Li₂Pd₃B (space group P4₃32, cubic) | HSE06 | lattice parameter a 6.771 Å; vs experiment: a = 6.753 Å (diffraction)
rock-salt europium(II) sulfide (space group Fm3̄m, cubic) | r2SCAN+D3 | lattice parameter a 5.834 Å; vs experiment: a = 5.968 Å (fcc, 298 K)
Cd2Re2O7 (space group Fd-3m) | r2SCAN+rVV10 | lattice parameter a 10.199 Å; vs experiment: a = 10.219 Å (diffraction)
PrLuSe3 (space group Cmcm) | revPBE+D3 | lattice parameter a 3.989 Å | b 12.868 Å | c 9.897 Å; vs experiment: a = 4.005, b = 12.996, c = 9.865 Å (single crystal, 193 K, single-crystal X-ray diffraction, on the paper's own axes)